According to PBEsol, zinc blende SiGe has a Poisson's ratio (Hill) of 0.222, a Vickers hardness (empirical model) of 8.361 GPa, a vL (polycrystal) of 6.308 km s⁻¹, a polycrystalline shear wave velocity of 3.772 km s⁻¹ and a Debye temperature from elastic constants of 447.0 K. At the vdW-DF level, MgTaO₃ [Pm3̄m] shows a Poisson's ratio (Hill) of 0.399. According to BLYP, vacancy-ordered double perovskite rubidium hexachlorozirconate has a Poisson's ratio (Hill) of 0.291, a vL (polycrystal) of 2.616 km s⁻¹, a polycrystalline shear wave velocity of 1.420 km s⁻¹ and a Debye temperature from elastic constants of 146.5 K. According to PBE, cubic rubidium cadmium chloride [Pm3̄m] (constrained to the CsCdCl₃ lattice) has a Poisson's ratio (Hill) of 0.302, a vL (polycrystal) of 3.599 km s⁻¹, a polycrystalline shear wave velocity of 1.918 km s⁻¹ and a Debye temperature from elastic constants of 205.2 K. At the PBE level, SrSn₃Te₄ [Pm3̄m] shows a Poisson's ratio (Hill) of 0.255, a vL (polycrystal) of 3.440 km s⁻¹, a polycrystalline shear wave velocity of 1.972 km s⁻¹ and a Debye temperature from elastic constants of 200.7 K. Experiment gives RbF (Fm-3m) a Poisson's ratio of 0.299 (rock salt, 295 K, Hill average of single-crystal constants, ultrasonic pulse), a longitudinal speed of sound of 3.416 km/s (rock salt, 295 K, Hill average of single-crystal constants, ultrasonic pulse), a transverse speed of sound of 1.828 km/s (rock salt, 295 K, Hill average of single-crystal constants, ultrasonic pulse) and a Debye temperature of 212 K (NaCl structure, 298 K, from elastic constants, from room-temperature elastic constants). According to PBE+D3(BJ), rock-salt RbF [Fm-3m] has a Poisson's ratio (Hill) of 0.280, a vL (polycrystal) of 3.479 km s⁻¹, a polycrystalline shear wave velocity of 1.923 km s⁻¹ and a Debye temperature from elastic constants of 224.1 K. At the PBE level, Bi₃GaBr₃ [Pm3̄m] shows a Poisson's ratio (Hill) of 0.389. At the PBE level, La3PbC [Pm-3m] shows a Poisson's ratio (Hill) of 0.235, a vL (polycrystal) of 3.947 km s⁻¹, a polycrystalline shear wave velocity of 2.324 km s⁻¹ and a Debye temperature from elastic constants of 248.7 K. As measured, Li (Im-3m) has a Poisson's ratio of 0.346 (Voigt-Reuss-Hill average of measured elastic constants). According to PET-OMat-S (machine-learned potential), body-centered cubic lithium (initial space group I4̄3d) has a Poisson's ratio (Hill) of 0.369. In the lab, Cu2Se (α, Fm-3m) shows a Debye temperature of 235 K. According to PBE+U, Cu2Se [Pn-3m] has a Poisson's ratio (Hill) of 0.476, a vL (polycrystal) of 3.156 km s⁻¹, a polycrystalline shear wave velocity of 0.678 km s⁻¹ and a Debye temperature from elastic constants of 79.75 K. As measured, InP (F-43m) has a Poisson's ratio of 0.36, a Knoop hardness of 5.4 GPa, a longitudinal speed of sound of 5.13 km/s (zincblende, 300 K), a transverse speed of sound of 3.1 km/s (zincblende, 300 K) and a Debye temperature of 420 K (cubic, 300 K). At the r2SCAN level, zinc blende indium phosphide [F4̄3m] shows a Poisson's ratio (Hill) of 0.279, a Vickers hardness (empirical model) of 5.262 GPa, a vL (polycrystal) of 4.918 km s⁻¹, a polycrystalline shear wave velocity of 2.722 km s⁻¹ and a Debye temperature from elastic constants of 305.8 K. As measured, ScN (Fm-3m) has a Debye temperature of 721 K. According to MS2, rock salt scandium nitride [Fm3̄m] has a Poisson's ratio (Hill) of 0.189, a vL (polycrystal) of 10.24 km s⁻¹, a polycrystalline shear wave velocity of 6.347 km s⁻¹ and a Debye temperature from elastic constants of 926.2 K. At the PBE level, Cd₄SnSiO₈ [F4̄3m] shows a Poisson's ratio (Hill) of 0.376, a vL (polycrystal) of 5.275 km s⁻¹, a polycrystalline shear wave velocity of 2.350 km s⁻¹ and a Debye temperature from elastic constants of 332.4 K. At the WC level, BaSe (barium selenide) [Fm3̄m] (constrained to the BaS lattice) shows a Poisson's ratio (Hill) of 0.312, a vL (polycrystal) of 4.174 km s⁻¹, a polycrystalline shear wave velocity of 2.183 km s⁻¹ and a Debye temperature from elastic constants of 228.9 K. At the RPBE level, zinc blende tin carbide shows a Poisson's ratio (Hill) of 0.205, a Vickers hardness (empirical model) of 12.10 GPa, a vL (polycrystal) of 5.836 km s⁻¹, a polycrystalline shear wave velocity of 3.556 km s⁻¹ and a Debye temperature from elastic constants of 453.7 K. According to PBE, rock salt strontium selenide [Fm3̄m] has a Poisson's ratio (Hill) of 0.231, a vL (polycrystal) of 4.180 km s⁻¹, a polycrystalline shear wave velocity of 2.472 km s⁻¹ and a Debye temperature from elastic constants of 258.6 K. At the PBE level, NaIn5S8 [F-43m] shows a Poisson's ratio (Hill) of 0.383. At the PBE level, Cu₃Pt [Pm3̄m] shows a Poisson's ratio (Hill) of 0.353, a vL (polycrystal) of 4.387 km s⁻¹, a polycrystalline shear wave velocity of 2.092 km s⁻¹ and a Debye temperature from elastic constants of 297.5 K. As measured, PbSe (Fm-3m) has a Poisson's ratio of 0.29 (300 K, ultrasonic pulse-echo), a longitudinal speed of sound of 3220 m/s (NaCl type), a transverse speed of sound of 1760 m/s (NaCl type) and a Debye temperature of 144 K. At the PBE level, rock salt lead selenide [Fm3̄m] shows a Poisson's ratio (Hill) of 0.258, a vL (polycrystal) of 3.283 km s⁻¹, a polycrystalline shear wave velocity of 1.875 km s⁻¹ and a Debye temperature from elastic constants of 199.9 K. According to r2SCAN, PbZrO₃ (lead zirconate) [Pm3̄m] (under an applied pressure of 5 GPa) has a Poisson's ratio (Hill) of 0.295, a vL (polycrystal) of 6.175 km s⁻¹, a polycrystalline shear wave velocity of 3.328 km s⁻¹ and a Debye temperature from elastic constants of 458.9 K. At the PBEsol level, Hf₃AlC [Pm3̄m] shows a Poisson's ratio (Hill) of 0.280, a vL (polycrystal) of 4.952 km s⁻¹, a polycrystalline shear wave velocity of 2.737 km s⁻¹ and a Debye temperature from elastic constants of 350.4 K. According to WC, CsCl-type ZnAg has a Poisson's ratio (Hill) of 0.381. According to optB88-vdW, L12 TiPt3 [Pm-3m] has a Poisson's ratio (Hill) of 0.304, a vL (polycrystal) of 4.721 km s⁻¹, a polycrystalline shear wave velocity of 2.504 km s⁻¹ and a Debye temperature from elastic constants of 334.6 K. In the lab, SnSb (rhombohedral, incommensurately modulated superlattice, R-3m) shows a Debye temperature of 208 K (calorimetric, specific heat). According to PBEsol, rock-salt SnSb [Fm-3m] has a Poisson's ratio (Hill) of 0.295, a vL (polycrystal) of 3.688 km s⁻¹, a polycrystalline shear wave velocity of 1.987 km s⁻¹ and a Debye temperature from elastic constants of 216.8 K.